Simulation summary

We ran PBE on CaCu2O2 (I41/amd) (at 20 GPa) and found that its lattice parameter a is 4.865 Å, its c-axis lattice parameter is 9.565 Å, its calculated density is 5.844 g cm⁻³, its average nearest-neighbor distance is 1.914 Å, its minimum distance from Cu to its nearest neighbors is 1.842 Å and its largest Cu–ligand distance in the first coordination shell is 1.842 Å.

We ran PET-OMat-S (machine-learned potential) on orthorhombic Pb4S3Se (Cmmm) (+1.5% biaxial strain in the (001) plane) and found that its ΔE vs. the undeformed cell is 3.348 meV atom⁻¹ and its mean in-plane stress σ∥ (positive = tensile) is 1.272 GPa.

We ran LAK on tetragonal Si2C3 (I-4m2) (+2.4% uniaxial strain along [001]) and found that its V/N is 10 A^3/atom.

We ran HSEsol on a sheet of SnSe2 (on the lattice of SnS2) and found that its electron affinity is 4.9 eV.

We ran SevenNet-l3i5 (machine-learned potential) on TiHf2NbO8 (Cmm2) and found that its Hill-averaged shear modulus GH is 82.30 GPa, its Hill-averaged Young's modulus is 217.6 GPa, its Poisson's ratio from the Hill-averaged bulk and shear moduli is 0.322, its polycrystalline longitudinal sound velocity is 6.632 km s⁻¹, its transverse wave speed cT in a polycrystalline solid is 3.400 km s⁻¹ and its Debye temperature from elastic constants is 493.0 K.

We ran HSE03 on orthorhombic AlB7As8 (Pmm2) and found that its computed electronic band gap is 0.8 eV.

When CuAu-ordered GaInSb2 (+2% uniaxial strain along [110]) is calculated with PET-OMat-S (machine-learned potential), the V/N is 33 A^3/atom.

Experimentally, MoN (P63mc) has a volume of 10.01 Å³/atom (diffraction). We ran PET-MAD-S 1.6 (machine-learned potential) on NiAs-type MoN (P63/mmc) and found that its V/N is 10 A^3/atom.

When ScIn2GaO6 (R3) (-3% biaxial strain in the (0001) plane) is calculated with PBEsol, the V/N is 11 A^3/atom.

We ran r²SCAN on cubic TmSb (Fm-3m) and found that its spin polarisation in the vicinity of the Fermi level is -86.78 % and its largest single-site spin moment (m_max) is 1.552 Bohr magnetons.

When monoclinic In2GeHfO7 (Cm) is calculated with PBEsol, the E_form is -2.2 eV/atom.

When AlPO4 (I-4) is calculated with HSE06@PBE, the computed lowest direct bandgap is 7.657 eV.

We ran PBEsol on orthorhombic Ti2WHfO8 (Pmmm) and found that its largest single-site spin moment (m_max) is 0.361 Bohr magnetons.

We ran HSE06@PBE on a two-dimensional (2D) nanosheet of Pb2SSe (+0.5% biaxial strain in its plane) and found that its electron affinity is 2.8 eV.

We ran rev-vdW-DF2 on orthorhombic Ge2SSe (Pmn2_1) and found that its V/N is 22 A^3/atom.

When triclinic SiPCl (P1) (+1.6% uniaxial strain along [001]) is calculated with PBE+D3(BJ) (remark: doubtful: it relaxed to a cell whose proportions differ from the given one's by over 8%), the computed lowest direct bandgap is 0.747 eV.

We ran PBE on α-quartz SiO2 (P3121) (+2% uniaxial strain along [0001], other dimensions held) and found that its ΔE vs. the undeformed cell is 1.606 meV atom⁻¹ and its σ (uniaxial, tension positive) is 1.933 GPa.

When tetragonal ZnMgF4 (P-42_1m) (+2% biaxial strain in the (001) plane) is calculated with PBE, the computed electronic band gap is 4.6 eV.

We ran PET-OMAD-S (machine-learned potential) on monoclinic InS (C2/m) (remark: doubtful: it includes the strain energy of another functional's geometry) and found that its energy relative to the P-6m2 phase is 0.61 meV atom⁻¹.

We ran PBEsol+D3(BJ) on tetragonal AlInP2 (P-4m2) (+1% uniaxial strain along [001], other dimensions held) and found that its ΔE vs. the undeformed cell is 0.778 meV atom⁻¹ and its σ (uniaxial, tension positive) is 1.079 GPa.

When rhombohedral InScN2 (R-3m) (+2.4% uniaxial strain along [1-100], other dimensions held) is calculated with PBE, the lowest zone-centre optic mode frequency (negative when imaginary) is 110.1 cm-1 and the mean high-frequency relative permittivity is 9.476.

We ran r²SCAN on a two-dimensional (2D) nanosheet of CdSnTe2 and found that its average nearest-neighbor distance is 2.832 Å, its thickness excluding van der Waals radii is 3.739 Å, its lattice parameter a is 4.326 Å, its length of lattice vector b is 11.35 Å and its mean distance d_avg of the 3 nearest atoms from the Te site is 2.872 Å.

When orthorhombic Nb2TaK3O9 (Cmmm) (+0.8% biaxial strain in the (001) plane) is calculated with PBEsol, the lattice parameter a is 5.684 Å, the length of lattice vector b is 17.05 Å, the c-axis lattice parameter is 3.977 Å, the calculated density is 5.411 g cm⁻³, the average nearest-neighbor distance is 2.164 Å and the minimum distance from Nb to its nearest neighbors is 1.988 Å.

We ran SevenNet-0 (machine-learned potential) on a two-dimensional (2D) nanosheet of Ni3VTe8 (+0.75% biaxial strain in its plane) and found that its ΔE vs. the undeformed cell is 0.290 meV atom⁻¹ and its mean in-plane stress (σxx + σyy)/2 (negative in compression) is 0.161 N/m.